Relaxed structures from a DFT study of Er on Ti's site in TiO2 (I41/amd)

They can include metastable forms and reference structures, such as a clean host or a free molecule. Learned potentials proposed many of the starting structures, and made any amorphous part.

A periodic cell (ErO48Ti23, charge +1), relaxed in r2SCAN with forces of up to 0.28 eV/Å left:
72
Lattice="0 0 9.58 -7.5551 7.5551 0 -9.4438 -1.8888 4.79" pbc="T T T"
Ti -3.828 2.814 1.245
Ti -7.524 6.561 1.181
O -9.422 6.648 1.576
O -5.688 2.849 1.655
O -7.544 6.622 3.149
O -7.557 2.751 3.197
O -11.339 6.734 3.172
O -3.828 2.811 3.278
Ti -9.31 3.144 3.533
Ti -9.441 6.746 3.54
Ti -5.656 -0.944 3.605
Ti -5.628 2.806 3.669
O -9.623 4.891 3.923
O -5.701 0.933 4.047
O -1.9 1.002 4.003
O -13.125 4.696 3.987
O -5.703 4.721 4.026
O -9.432 -1.043 5.332
O -9.199 3.056 5.443
O -5.625 -0.966 5.584
O -13.281 2.827 5.605
O -5.616 2.839 5.63
O -9.394 6.664 5.551
Er -9.483 1.007 5.892
Ti -5.62 0.92 6.029
Ti -1.88 0.981 6.006
Ti -13.2 4.71 5.974
Ti -5.633 4.739 5.995
Ti -9.44 4.823 5.992
O -3.743 0.962 6.418
O -15.096 4.739 6.386
O -11.314 4.722 6.396
O -7.501 4.802 6.41
O -7.437 0.906 6.473
O -11.472 1.024 6.509
O -1.856 0.85 7.963
O -5.608 0.89 8.043
O -5.652 4.62 8.003
O -13.214 4.704 7.973
O -9.442 4.661 7.959
O -9.445 0.951 8.093
Ti -7.588 4.555 8.347
Ti -7.552 0.865 8.371
Ti -3.768 0.945 8.405
Ti -11.317 0.97 8.408
Ti -15.102 4.699 8.382
Ti -11.353 4.768 8.388
O -7.479 6.445 8.688
O -7.535 -0.977 8.803
O -7.505 2.758 8.796
O -3.754 2.812 8.83
O -11.357 2.858 8.814
O -11.29 6.604 8.795
O -7.54 4.694 10.342
O -7.546 0.924 10.408
O -3.792 0.941 10.391
O -11.314 0.968 10.418
O -15.046 4.711 10.382
O -11.335 4.744 10.387
Ti -11.297 2.846 10.705
Ti -7.525 -0.945 10.785
Ti -7.529 2.779 10.77
Ti -11.335 6.621 10.794
O -9.418 -0.984 11.12
O -9.434 2.971 11.148
O -5.659 -0.965 11.201
O -13.132 2.901 11.296
O -7.568 -0.896 12.781
O -11.212 2.496 12.888
Ti -9.44 -1.282 13.054
Ti -13.323 2.781 13.227
O -10.271 1.418 13.28

A periodic cell (ErO48Ti23, charge +1), relaxed in r2SCAN with forces of up to 0.39 eV/Å left:
72
Lattice="0 0 9.58 -7.5551 7.5551 0 -9.4438 -1.8888 4.79" pbc="T T T"
O -0.863 0.582 1.064
Ti -3.823 2.888 1.239
Ti -7.368 6.436 1.18
O -9.298 7.018 1.443
O -5.692 2.884 1.641
O -11.225 6.6 3.076
O -7.573 2.774 3.186
O -7.529 6.539 3.161
O -3.846 2.763 3.277
Ti -5.629 -0.952 3.588
Ti -9.43 2.799 3.577
Ti -5.682 2.81 3.63
Ti -9.386 6.625 3.677
O -9.438 0.772 3.835
O -9.415 4.719 3.927
O -5.696 0.912 4.009
O -1.894 0.975 3.994
O -13.139 4.731 3.983
O -5.656 4.713 4.005
O -9.374 2.855 5.496
O -9.463 6.602 5.543
O -5.544 -0.959 5.555
O -5.728 2.815 5.61
O -13.364 2.876 5.567
Ti -1.982 0.997 5.934
Ti -9.411 4.674 5.939
Er -9.53 0.786 5.987
Ti -5.685 0.916 6.009
Ti -13.135 4.726 5.982
Ti -5.635 4.691 5.987
O -3.795 0.979 6.38
O -11.288 4.669 6.391
O -7.54 4.772 6.393
O -15.064 4.887 6.377
O -7.478 0.733 6.493
O -11.496 1.223 6.552
O -1.895 0.823 7.903
O -5.628 1.013 8.016
O -13.194 4.712 7.963
O -9.422 4.741 7.955
O -5.652 4.669 7.969
O -9.461 0.953 8.2
Ti -7.545 4.695 8.349
Ti -7.589 0.94 8.408
Ti -3.799 1.003 8.382
Ti -15.068 4.711 8.411
Ti -11.29 4.76 8.397
Ti -11.378 1.02 8.457
O -7.513 -0.963 8.798
O -7.534 2.833 8.794
O -3.668 2.864 8.812
O -11.365 6.641 8.769
O -7.405 6.613 8.824
O -11.383 2.891 8.854
O -7.503 0.918 10.405
O -11.382 0.975 10.444
O -3.797 1.002 10.37
O -15.079 4.707 10.365
O -7.622 4.678 10.385
O -11.16 4.796 10.395
Ti -7.506 -0.974 10.748
Ti -11.398 6.693 10.73
Ti -7.553 2.762 10.795
Ti -11.306 2.904 10.81
O -9.436 -0.976 11.07
O -5.627 -0.934 11.144
O -9.436 2.793 11.162
O -13.209 2.9 11.184
O -7.499 -1.024 12.721
O -11.317 2.838 12.781
Ti -9.476 -1.017 12.908
Ti -13.214 2.845 13.169

A periodic cell (ErO96Ti47, charge +1), relaxed in r2SCAN:
144
Lattice="0 -7.5551 9.58 0 7.5551 9.58 -11.3326 -7.5551 0" pbc="T T T"
O -3.639 -2.769 0.806
Ti -7.538 -4.728 1.229
O -1.77 -0.539 1.448
O -5.636 -4.668 1.602
O -3.69 -0.941 3.083
O -7.508 -4.678 3.228
O -3.759 -4.705 3.181
O -0.002 -1.011 3.167
Ti -9.422 -8.485 3.634
Ti -9.463 -4.717 3.624
Ti -5.662 -4.703 3.593
Ti -5.644 -0.942 3.595
Ti -1.85 -0.906 3.695
O -9.428 -6.614 4.025
O -5.663 -6.604 3.993
O -5.601 -2.81 3.995
O -1.89 -2.818 3.979
O -1.893 0.972 4.027
O -9.443 -8.501 5.583
O -9.401 -4.715 5.625
O -5.689 -4.704 5.578
O -1.887 -4.72 5.565
O -5.626 -0.94 5.563
O -1.876 -0.932 5.584
O -1.931 2.867 5.656
Ti -9.434 -10.398 5.976
Ti -9.44 -6.596 5.998
Ti -5.708 -6.595 5.963
Ti -1.884 -2.856 5.984
Ti -9.414 -2.831 5.991
Ti -5.653 -2.827 5.986
Ti -5.627 0.949 5.977
Ti -1.886 1 6.01
O -11.326 -10.394 6.348
O -11.329 -6.597 6.389
O -7.562 -6.625 6.401
O -3.817 -6.559 6.356
O -11.327 -2.811 6.401
O -7.539 -2.792 6.396
O -3.768 -2.823 6.389
O -3.764 0.943 6.398
O -1.923 -6.716 7.889
O -9.444 -10.416 7.956
O -9.439 -6.61 7.985
O -5.674 -6.575 7.967
O -9.429 -2.842 7.976
O -5.655 -2.835 7.973
O -1.877 -2.85 7.958
O -5.654 0.955 7.966
O -1.886 0.976 7.985
O -1.876 4.799 7.996
Ti -11.32 -10.418 8.342
Ti -11.319 -2.851 8.347
Ti -7.551 -10.405 8.387
Ti -11.328 -6.628 8.366
Ti -7.557 -6.61 8.398
Ti -3.807 -6.557 8.358
Ti -7.542 -2.828 8.388
Ti -3.773 -2.814 8.38
Ti -7.543 0.952 8.374
Ti -3.778 0.968 8.397
O -0.007 -4.889 8.605
O -0.004 -0.959 8.723
O -7.558 -8.504 8.79
O -3.844 -8.46 8.77
O -11.318 -4.719 8.78
O -7.551 -4.716 8.795
O -3.724 -4.701 8.79
O -11.199 -0.924 8.826
O -7.536 -0.94 8.786
O -3.744 -0.923 8.777
O -3.774 2.869 8.797
O -11.293 -10.384 10.265
O -3.877 -2.801 10.348
O -0.007 0.907 10.347
O -7.585 -10.397 10.374
O -7.558 -6.612 10.376
O -3.827 -6.556 10.356
O -7.595 -2.815 10.376
O -7.469 0.95 10.351
O -3.783 0.965 10.371
O -0.061 4.673 10.387
Ti -3.897 -8.429 10.725
O -0.898 -6.979 10.662
Ti -0.009 -1.007 10.732
Ti -7.602 -8.508 10.765
Er -0.071 -4.897 10.763
Ti -7.573 -4.715 10.778
Ti -3.834 -4.675 10.817
Ti -11.174 -1.118 10.76
Ti -7.493 -0.927 10.765
Ti -3.766 -0.927 10.765
Ti -0.005 2.747 10.772
Ti -3.766 2.868 10.775
O -9.452 -8.502 11.171
O -5.674 -8.5 11.153
O -9.46 -4.726 11.169
O -5.71 -4.678 11.208
O -1.887 -0.988 11.16
O -5.659 -0.929 11.189
O -9.421 -0.783 11.166
O -1.881 2.799 11.174
O -9.352 -12.438 11.278
O -2.051 -4.507 11.323
O 0 -0.981 12.74
O -7.532 -8.522 12.752
O -3.852 -4.764 12.842
O -7.588 -4.727 12.768
O -7.557 -0.957 12.76
O -3.774 -0.941 12.752
O -0.003 2.821 12.755
O -0.015 -4.72 12.972
Ti -9.443 -8.511 13.163
Ti -9.454 -4.718 13.166
Ti -5.696 -4.711 13.2
Ti -1.927 -4.672 13.231
Ti -5.655 -0.941 13.182
Ti -1.881 -0.944 13.154
Ti -1.891 2.852 13.155
O -9.431 -6.622 13.547
O -1.906 0.944 13.539
O -9.425 -10.387 13.584
O -5.676 -6.622 13.574
O -9.438 -2.828 13.565
O -5.679 -2.82 13.597
O -1.932 -2.808 13.621
O -9.427 -8.502 15.143
O -9.429 -4.729 15.147
O -1.912 -0.928 15.144
O -5.667 -4.716 15.178
O -5.666 -0.933 15.165
Ti -9.351 -6.619 15.518
Ti -1.984 0.943 15.496
Ti -5.668 -2.822 15.58
Ti -1.903 -2.799 15.592
O -0.004 0.907 15.837
O -7.518 -6.62 15.945
O -7.549 -2.826 15.976
O -3.779 -2.8 15.998
O -9.419 -6.655 17.495
O -5.667 -2.836 17.578
Ti -0.029 0.879 17.659
Ti -3.771 -2.8 17.976
O -7.575 -4.727 18.369

A periodic cell (ErO48Ti23, charge +1), relaxed in HSE06 with forces of up to 0.19 eV/Å left:
72
Lattice="0 0 9.58 -7.5551 7.5551 0 -9.4438 -1.8888 4.79" pbc="T T T"
O -0.864 0.542 1.082
Ti -3.837 2.886 1.243
Ti -7.362 6.423 1.177
O -9.279 7.016 1.443
O -5.698 2.875 1.651
O -11.22 6.608 3.066
O -7.58 2.782 3.177
O -7.526 6.541 3.159
O -3.857 2.778 3.278
Ti -5.629 -0.954 3.59
Ti -9.431 2.819 3.564
Ti -5.676 2.809 3.634
Ti -9.381 6.625 3.683
O -9.428 0.756 3.829
O -9.421 4.726 3.935
O -5.697 0.909 4.024
O -1.896 0.978 4.012
O -13.138 4.731 3.992
O -5.658 4.712 4.023
O -5.566 -0.96 5.543
O -9.402 2.872 5.472
O -9.455 6.607 5.528
O -5.716 2.817 5.6
O -13.337 2.874 5.56
Ti -1.987 1.005 5.941
Ti -9.416 4.678 5.939
Er -9.533 0.778 5.984
Ti -5.676 0.917 6.012
Ti -13.132 4.724 5.982
Ti -5.633 4.692 5.988
O -3.79 0.972 6.384
O -11.293 4.689 6.401
O -7.544 4.757 6.405
O -15.065 4.858 6.384
O -7.46 0.767 6.517
O -11.518 1.179 6.573
O -1.893 0.839 7.887
O -9.423 4.732 7.947
O -5.613 1.002 8.012
O -13.194 4.713 7.953
O -5.65 4.676 7.957
O -9.459 0.959 8.202
Ti -7.544 4.701 8.347
Ti -7.598 0.949 8.419
Ti -3.805 1.004 8.386
Ti -15.07 4.709 8.413
Ti -11.29 4.764 8.399
Ti -11.377 1.018 8.467
O -7.511 -0.961 8.805
O -7.529 2.837 8.803
O -3.684 2.864 8.823
O -11.346 6.638 8.783
O -7.409 6.614 8.827
O -11.374 2.888 8.859
O -7.504 0.925 10.399
O -11.388 0.976 10.436
O -3.801 1 10.359
O -15.075 4.712 10.351
O -7.608 4.675 10.375
O -11.195 4.793 10.381
Ti -7.494 -0.972 10.742
Ti -11.405 6.692 10.731
Ti -7.555 2.76 10.797
Ti -11.311 2.903 10.807
O -9.427 -0.975 11.075
O -5.621 -0.93 11.145
O -9.441 2.811 11.165
O -13.212 2.893 11.196
O -7.487 -1.024 12.698
O -11.317 2.833 12.764
Ti -9.471 -1.012 12.881
Ti -13.216 2.844 13.171

A periodic cell (ErO48Ti23, charge +1), relaxed in DD-RSH-CAM with forces of up to 0.14 eV/Å left:
72
Lattice="0 0 9.58 -7.5551 7.5551 0 -9.4438 -1.8888 4.79" pbc="T T T"
O -0.848 0.521 1.097
Ti -3.842 2.884 1.243
Ti -7.364 6.418 1.18
O -9.27 7.016 1.457
O -5.699 2.866 1.658
O -11.216 6.609 3.054
O -7.584 2.79 3.166
O -7.523 6.541 3.154
O -3.869 2.804 3.272
Ti -5.634 -0.955 3.594
Ti -9.432 2.839 3.557
Ti -5.675 2.81 3.638
Ti -9.378 6.633 3.674
O -9.42 0.75 3.82
O -9.419 4.741 3.941
O -5.69 0.91 4.035
O -1.903 0.978 4.024
O -13.142 4.73 4.004
O -5.667 4.715 4.037
O -5.589 -0.96 5.536
O -9.426 2.893 5.453
O -9.446 6.61 5.517
O -5.702 2.818 5.591
O -13.306 2.871 5.555
Ti -1.989 1.003 5.945
Ti -9.42 4.691 5.941
Er -9.529 0.8 5.978
Ti -5.671 0.92 6.016
Ti -13.134 4.725 5.984
Ti -5.636 4.694 5.989
O -3.788 0.961 6.392
O -11.295 4.712 6.41
O -7.545 4.747 6.413
O -15.064 4.82 6.396
O -7.453 0.799 6.528
O -11.527 1.123 6.581
O -1.885 0.856 7.876
O -13.192 4.716 7.947
O -9.422 4.731 7.937
O -5.601 0.985 8.005
O -5.65 4.688 7.951
O -9.458 0.956 8.205
Ti -7.542 4.696 8.343
Ti -7.596 0.949 8.418
Ti -3.801 0.997 8.389
Ti -15.067 4.707 8.416
Ti -11.29 4.759 8.398
Ti -11.375 1.01 8.463
O -7.514 -0.962 8.813
O -7.528 2.832 8.814
O -3.708 2.863 8.832
O -11.328 6.636 8.794
O -7.417 6.611 8.836
O -11.363 2.882 8.861
O -3.809 0.994 10.348
O -15.07 4.713 10.344
O -7.511 0.926 10.388
O -11.39 0.975 10.421
O -7.6 4.673 10.36
O -11.222 4.789 10.368
Ti -7.492 -0.97 10.739
Ti -11.413 6.692 10.728
Ti -7.557 2.764 10.796
Ti -11.32 2.897 10.802
O -9.425 -0.978 11.086
O -5.624 -0.924 11.157
O -9.445 2.825 11.173
O -13.215 2.883 11.208
O -7.485 -1.025 12.686
O -11.318 2.833 12.75
Ti -9.464 -1.011 12.883
Ti -13.213 2.84 13.173

A periodic cell (ErO48Ti23, charge +1), relaxed in DD-RSH-CAM:
72
Lattice="0 0 9.58 -7.5551 7.5551 0 -9.4438 -1.8888 4.79" pbc="T T T"
Ti -3.848 2.85 1.215
Ti -7.537 6.537 1.179
O -9.44 6.612 1.602
O -5.708 2.842 1.66
O -7.544 6.671 3.12
O -7.627 2.796 3.171
O -11.331 6.688 3.163
O -3.917 2.84 3.277
Ti -9.491 3.085 3.503
Ti -9.436 6.72 3.54
Ti -5.643 -0.946 3.601
Ti -5.773 2.818 3.646
O -9.444 0.944 3.667
O -9.442 4.86 3.901
O -1.86 1.015 4.017
O -13.218 4.721 4.019
O -5.749 4.721 4.023
O -5.724 0.932 4.059
O -9.413 -1.119 5.393
O -9.48 3.008 5.393
O -9.457 6.657 5.522
O -5.641 -0.951 5.566
O -13.256 2.841 5.566
O -5.666 2.828 5.582
Er -9.444 0.944 5.985
Ti -5.597 0.927 6.009
Ti -1.865 0.972 5.993
Ti -13.222 4.722 5.987
Ti -5.667 4.725 5.987
Ti -9.462 4.796 5.968
O -3.737 0.937 6.449
O -15.102 4.69 6.409
O -7.561 4.724 6.393
O -11.342 4.762 6.409
O -7.383 0.923 6.585
O -11.506 0.969 6.584
O -9.455 4.652 7.909
O -1.816 0.975 7.959
O -5.667 4.637 7.952
O -13.221 4.718 7.96
O -5.526 0.932 8.066
O -9.442 0.943 8.311
Ti -7.565 4.613 8.33
Ti -3.674 0.956 8.436
Ti -15.108 4.692 8.373
Ti -11.336 4.749 8.373
Ti -7.311 0.895 8.473
Ti -11.582 0.992 8.472
O -7.554 6.47 8.69
O -7.536 -0.954 8.815
O -11.347 2.841 8.815
O -7.58 2.762 8.809
O -11.243 6.61 8.813
O -3.712 2.844 8.85
O -15.081 4.708 10.341
O -11.37 4.736 10.339
O -7.544 4.676 10.314
O -7.475 0.921 10.424
O -3.784 0.948 10.372
O -11.418 0.968 10.422
Ti -7.524 -0.971 10.781
Ti -7.579 2.806 10.783
Ti -11.362 2.859 10.779
Ti -11.332 6.607 10.777
O -9.42 -1.026 11.135
O -9.469 2.92 11.135
O -5.651 -0.97 11.214
O -13.238 2.865 11.215
O -7.546 -0.964 12.743
O -11.341 2.846 12.741
Ti -9.399 -1.197 13.083
Ti -13.246 2.834 13.181
